Benchmark for LiBeP (P4/nmm)

Volume
- calculated, the RPA on the volume (on PBEsol's orbitals): 12.9 Å³/atom
- calculated, PBEsol: 12.75 Å³/atom
- calculated, SevenNet-l3i5+D3(BJ) (machine-learned potential): 12.4 Å³/atom
- calculated, r²SCAN: 13.03 Å³/atom
- calculated, LAK: 13.11 Å³/atom
- calculated, BLYP: 13.48 Å³/atom
- calculated, PBE+D3(BJ): 12.31 Å³/atom
- calculated, PET-OMAD-S (machine-learned potential): 12.76 Å³/atom
- calculated, LDA: 12.31 Å³/atom
- calculated, PBE: 12.99 Å³/atom
- calculated, r2SCAN+rVV10: 12.94 Å³/atom
- calculated, PBEsol+D3(BJ): 12.09 Å³/atom
- calculated, HSE06: 12.89 Å³/atom
- calculated, rSCAN: 13.08 Å³/atom
- measured: 13.15 Å³/atom (diffraction)

Lattice constant c
- calculated, PBE: 5.994 Å
- calculated, PBEsol: 5.958 Å
- measured: 6.032 Å (diffraction)

Lattice constant a
- calculated, PBE: 3.605 Å
- calculated, PBEsol: 3.584 Å
- measured: 3.617 Å

Density
- calculated, r²SCAN: 1.99 g/cm³
- calculated, r2SCAN+rVV10: 2.01 g/cm³
- calculated, PBE: 2 g/cm³
- calculated, HSE06: 2.02 g/cm³
- calculated, LAK: 1.98 g/cm³
- calculated, PBEsol: 2.037 g/cm³
- measured: 1.98 g/cm³ (anti-PbFCl type)